DFT results

With HSEsol, we obtain for CaCdZnO3 in P21/m a calculated band gap of 2.78 eV. With N12, we obtain for Al3InSc2N6 in P3m1 a calculated band gap of 1.10 eV. With r2SCAN0, we obtain for B2NP in Pmn21 (-0.75% [010] uniaxial strain) a calculated band gap of 2.16 eV. With PBEsol, we obtain for ordered Ge0.25Si0.75 in P3m1 (ε_biax = +1.2% in the (0001) plane) a calculated band gap of 0.27 eV. Calculations on Ca2V2O7 in P-1 (+1% biaxial strain in the (001) plane) with HSEsol yield a calculated band gap of 4.48 eV. Measurements on unstrained Ca2V2O7 (P-1) find a band gap of 2.67 eV (powder, UV-visible absorption edge). Calculations on GaCuTa4 in I422 with LDA yield a calculated band gap of 0.00 eV. Calculations on ZrGeO4 in I41/a (+1.5% biaxial strain in the (001) plane) with DD-r2SCANH yield a calculated band gap of 6.42 eV. With HSE06, we obtain for NaScBa2O4 in P4/mmm a calculated band gap of 1.99 eV. With HSE06, we obtain for ordered Hg0.25Zn0.75Se0.5Te0.5 in R3m (-1% [1-100] uniaxial strain) a calculated band gap of 0.43 eV. With HSE06, we obtain for Na2ScO6Br in R-3 (on the lattice of Na2ScO6I) a calculated band gap of 2.49 eV. With optB88-vdW, we obtain for indium monoselenide in Pnnm a calculated band gap of 0.34 eV. As measured, InSe (rhombohedral, R3m) has a band gap of 1.32 eV (indirect). Calculations on ZnAgRuV in F-43m (constrained to the VRuRhZn lattice) with r2SCAN yield a calculated band gap of 0.00 eV. With r2SCAN, we obtain for CsCl-type InRh in Pm-3m (-3% equibiaxial strain in (001), other strain components zero) a calculated band gap of 0.00 eV. Calculations on PbZr2Ba3O9 in P-3m1 (ε_biax = -1.5% in the (0001) plane) with r2SCAN yield a calculated band gap of 3.53 eV. Calculations on ordered Cd0.25Zn0.75O in P-43m (constrained to the MgZn3O4 lattice) with PBEsol yield a calculated band gap of 0.29 eV. Experiment gives Cd0.25Zn0.75O (alloy, P63mc) a band gap of 2.46 eV (film, near-band-edge luminescence). Calculations on GaSc4YN6 in P-3m1 with r2SCAN0 yield a calculated band gap of 2.17 eV. With HSE12, we obtain for AgIr2Sc3 in Cmmm a calculated band gap of 0.00 eV. Calculations on GaAgPtPd in I4/mmm (ε_biax = +1% in the (001) plane) with HSE06 yield a calculated band gap of 0.00 eV. With SCAN, we obtain for NbTi2Si2 in P4/mbm a calculated band gap of 0.00 eV. With HSE06, we obtain for Bi4AuIn3 in I-42m (constrained to the In3AuSb4 lattice) a calculated band gap of 0.00 eV. Calculations on Na3SeO4H in P-43m with revM06 yield a calculated band gap of 5.87 eV. With r2SCAN, we obtain for NbSb2 in Immm a calculated band gap of 0.00 eV. With HSE06, we obtain for Zn2Rb2OSe2 in C2/m (+1% [100] uniaxial strain) a calculated band gap of 2.98 eV. With r2SCAN0, we obtain for AgMgCsTe2 in I-4m2 a calculated band gap of 3.47 eV. Calculations on SnMnS4 in P2/m ([010], [001] shear strain component = +3%) with HSE06 (remark: doubtful) yield a calculated band gap of 0.43 eV. With HISS, we obtain for gold difluoride in Cmce (+2% [001] uniaxial strain) a calculated band gap of 0.00 eV. With HSE06+D3(BJ), we obtain for Sn2HfSe6 in R-3 (+1.2% [11-20] uniaxial strain) a calculated band gap of 0.60 eV. With HSE06, we obtain for LaZn4 in I4/mmm a calculated band gap of 0.00 eV. Calculations on AlGaN2 in P-4m2 (4 + 4 superlattice) with evGW0@r2SCAN yield a calculated band gap of 4.22 eV. Calculations on ordered Hf0.25Zr0.25Ti0.5Ge0.5Si1.5 in C2 with PBEsol yield a calculated band gap of 0.00 eV. Calculations on In4CuNi2 in I4/mmm with AM05 yield a calculated band gap of 0.00 eV. Calculations on iridium monoboride in Pnma with PBEsol yield a calculated band gap of 0.00 eV.